First-principles data

## GeSiO4 (space group Immm)
SevenNet-0+D3(BJ) (machine-learned potential) results
V/N: 8.7 Å³ per atom

## YZn (space group Fm-3m, #225)
GGA-PBEsol results
near-Fermi-level density of states (DOS, window half-width ≈ 0.2 eV): 1.072 states/eV per atom
average Fermi velocity: 3.444 10⁵ m/s
ΔE relative to the CsCl-type structure: 310.0 meV per atom

## Li3Co3VO8 (space group C2/m, #12)
PBE+U results
V/N: 9.0 Å³ per atom

## La2GaAlO6 (space group R-3)
LDA results
V/N: 11.0 Å³ per atom

## Si5GeN8 (space group Cc, #9), +2% biaxial strain in the (001) plane
GFN1-xTB (tight binding) results
V/N: 11.9 Å³ per atom

## cubic PbTiO3 (space group Pm-3m)
GGA-PBEsol results
remark: doubtful
electron effective mass m*: 0.67 m0

## TaWCN (space group Cm, #8), +4.5% uniaxial strain along [010], other dimensions held
SevenNet-0 (machine-learned potential) results
strain energy Es: 30.82 meV per atom
σ (uniaxial, tension positive): 19.09 GPa

## AuAlSn2 (space group P-3m1, #164), on the lattice of AuInSn2
GGA-PBE results
near-Fermi-level density of states (DOS, window half-width ≈ 0.2 eV): 0.398 states/eV per atom
average Fermi velocity: 9.362 10⁵ m/s

## Co3Pt2Pd2 (space group I4/mmm), on the lattice of Co3Pt2Ni2
GGA-PBE results
total magnetic moment per atom: 0.89 μB per atom

## MnCo7 (space group P4/mmm, #123), +2% biaxial strain in the (110) plane, other dimensions held
GGA-PBE results
average nearest-neighbor distance: 2.460 angstrom
d_min(Co–first shell): 2.448 angstrom
maximum first-shell Co–neighbour separation r_max: 2.511 angstrom

## hexagonal-diamond Ge (space group P63/mmc), -1.2% biaxial strain in the (0001) plane
PET-MAD-S 1.6 (machine-learned potential) results
remark: without LO-TO splitting
highest-frequency Γ mode without LO–TO splitting: 294 cm^-1
lab value: unstrained Ge (4-layer polytype, P63/mmc): highest zone-centre phonon 299 cm⁻¹ (powder, Raman)

## YAl3N4 (space group Pm-3m, #221)
GGA-PBEsol results
V/N: 10.3 Å³ per atom

## Li3SbTe4 (space group Pm-3m)
PET-OMat-S (machine-learned potential) results
V/N: 26.7 Å³ per atom

## TiWO5 (space group Cc, #9), +2.4% biaxial strain in the (100) plane, other dimensions held
PBE+U results
remark: doubtful
electron effective mass m*: 1.31 m0

## HfVO4 (space group I-4m2, #119)
GGA-PBEsol results
total magnetic moment per atom: 0.17 μB per atom

## zinc-blende ZrC (space group F-43m)
HSE06 results
theoretical lowest direct bandgap: 0.829 eV